tetragonal CsLiHg2Br6 (space group I4/mcm) / r²SCAN+rVV10 / volume per atom 37.5 Å³ per atom
tetragonal ZnNi2O4 (space group I41/amd) / r2SCAN meta-GGA / magnetization M 0.29 μ_B/atom
tetragonal YTaO4 (space group I41/a) / r2SCAN meta-GGA / crystal density 7.49 g/cm3 / ΔE vs. competing phases 15 meV atom⁻¹ / atomisation energy per atom 7.45 eV/atom; vs measured: YTaO4 (phase not stated): density = 7.5 g/cm³ (Nb-activated phosphor)
orthorhombic Lu2O3 (space group Pnma), without spin polarization / HSE06 hybrid DFT / computed min. direct gap 5.68 eV / crystal density 9.97 g/cm3; vs measured: Lu2O3 (Ia-3): band gap = 5.79 eV (optical spectra), density = 9.4 g/cm³ (powder)